DFT results

With PBEsol, we obtain for L10 NiFe in P4/mmm, No. 123 (under biaxial strain of +1.5% in the (100) plane) a c-axis lattice parameter of 3.586 Å, a volumetric mass density of 8.649 g/cm³, an avg. NN distance r_NN of 2.449 Å, a shortest Ni–neighbor distance in the first coordination shell of 2.449 Å, a longest Ni bond length in the first coordination shell of 2.506 Å and an out-of-plane strain ε_⊥ for the (100) orientation of -0.756 %. In experiments on unstrained NiFe (tetrataenite, P4/mmm), a = 2.533, c = 3.582 Å (X-ray diffraction) and the density is 8.275 g/cm³ (calculated from cell). Calculations on MnFePdNi5 in P4/mmm, No. 123 (under biaxial strain of +1.6% in the (100) plane) with PBEsol yield a c-axis lattice parameter of 7.192 Å, a volumetric mass density of 9.215 g/cm³, an avg. NN distance r_NN of 2.464 Å, a shortest Mn–neighbor distance in the first coordination shell of 2.530 Å, a longest Mn bond length in the first coordination shell of 2.634 Å and an out-of-plane strain ε_⊥ for the (100) orientation of -1.766 %. With r2SCAN, we obtain for calcite-type GaBO3 in R-3c, No. 167 (under biaxial strain of +2% in the (10-10) plane) a c-axis lattice parameter of 14.48 Å, a volumetric mass density of 4.845 g/cm³, an avg. NN distance r_NN of 1.501 Å, a shortest Ga–neighbor distance in the first coordination shell of 1.989 Å, a longest Ga bond length in the first coordination shell of 2.046 Å and an out-of-plane strain ε_⊥ for the (10-10) orientation of -1.168 %. As measured, unstrained GaBO3 (R-3c) has a = 4.566, c = 14.176 Å (single crystal, 100 K, single-crystal X-ray diffraction). With PBEsol, we obtain for ScIn2GaO6 in R3, No. 146 (under biaxial strain of +1.5% in the (10-10) plane) a c-axis lattice parameter of 14.39 Å, a volumetric mass density of 6.150 g/cm³, an avg. NN distance r_NN of 2.050 Å, a shortest Ga–neighbor distance in the first coordination shell of 1.970 Å, a longest Ga bond length in the first coordination shell of 2.117 Å and an out-of-plane strain ε_⊥ for the (10-10) orientation of -1.338 %. With r2SCAN, we obtain for LuOs2Si2 in I4/mmm, No. 139 (under biaxial strain of -3% in the (100) plane) a c-axis lattice parameter of 9.185 Å, a volumetric mass density of 12.87 g/cm³, an avg. NN distance r_NN of 2.469 Å, a shortest Si–neighbor distance in the first coordination shell of 2.331 Å, a longest Si bond length in the first coordination shell of 2.389 Å and an out-of-plane strain ε_⊥ for the (100) orientation of 2.713 %. In experiments on unstrained LuOs2Si2 (I4/mmm), a = 4.12, c = 9.573 Å. With PBEsol, we obtain for HfCoNiSi2 in I-4m2, No. 119 (under biaxial strain of -0.75% in the (100) plane) a c-axis lattice parameter of 9.557 Å, a volumetric mass density of 9.002 g/cm³, an avg. NN distance r_NN of 2.348 Å, a shortest Co–neighbor distance in the first coordination shell of 2.223 Å, a longest Co bond length in the first coordination shell of 2.230 Å and an out-of-plane strain ε_⊥ for the (100) orientation of 0.755 %. With PBE, we obtain for ordered Hf0.5Zr0.5O2 in P-4m2, No. 115 (-2% strain applied along the [100] axis) a c-axis lattice parameter of 5.258 Å, a volumetric mass density of 8.156 g/cm³, an avg. NN distance r_NN of 2.068 Å, a shortest Zr–neighbor distance in the first coordination shell of 2.056 Å, a longest Zr bond length in the first coordination shell of 2.091 Å and a mean ε_trans of 0.739 %. With LDA, we obtain for BiSeCl in Pnma, No. 62 (remark: doubtful) a c-axis lattice parameter of 10.95 Å.